Within GGA-PBEsol, Hg1 Mg2 Se1 Te2 (P3m1, trigonal) ((0001) biaxial strain, ε = -1.2%) is found to have an out-of-plane strain ε⊥ for the (0001) orientation of 1.081 %.
Within r²SCAN, Mg1 O2 Zn1 (P3m1, trigonal) (external pressure of 10 GPa) is found to have a minimum optical phonon frequency ω_min at the Γ point (imaginary modes negative) of 131.6 cm⁻¹, an average high-frequency dielectric constant of 3.386 and a long-wavelength refractive index n∞ averaged over polarisation directions of 1.840.
Within PET-OMat-S (machine-learned potential), C4 Ge1 Si4 Sn1 (P3m1, trigonal) is found to have an E_f of 0.3 eV/atom.
Ga3InN4 (Pmmm) was studied in GGA-PBEsol, where its volume per atom equals 10 Å3/atom.
Al1 Ga1 O6 Y2 (R3, rhombohedral) was studied in GGA-PBE, where its E_f equals -2.9 eV/atom.
Al1 In1 O3 (R32, rhombohedral) ((101̄0) biaxial strain, ε = -1%) was studied in HSE06@PBE, where its calculated minimum direct band gap equals 4.614 eV.
BiTeCl (P63mc) (+4.5% biaxial strain in the (0001) plane, other dimensions held) was studied in PBE+D3(BJ), where its average distance from each atom to its closest neighbor equals 3.028 angstrom, its minimum first-shell coordination distance d_min of Cl equals 3.008 angstrom and its longest Cl bond length in the first coordination shell equals 3.008 angstrom.
Hf2ZrO6 (I4/mmm) (at 4 GPa) was studied in GGA-PBEsol, where its electron effective mass equals 0.87 m₀.
Fe6CoPd5 (P4/mmm) was studied in GGA-PBEsol, where its DOS spin polarization near EF equals -60.70 % and its maximum site-projected spin moment equals 2.923 μ_B.
theta-TaN (P-6m2) was studied in GGA-PBE, where its volume per atom equals 11 Å3/atom. As measured, it has a volume of 10.78 Å³/atom (diffraction).
As2 Cd1 O6 (P3̄1m, trigonal) ((0001) biaxial strain, ε = -1.5%) was studied in GGA-PBEsol, where its out-of-plane strain ε⊥ for the (0001) orientation equals 1.408 %.
Re1 S2 Se2 Sn1 (P3m1, trigonal) (uniaxially strained by -3% along [112̄0]) was studied in LDA (remark: doubtful: it includes the strain energy of another functional's geometry), where its strain energy per atom equals 1.693 meV atom⁻¹.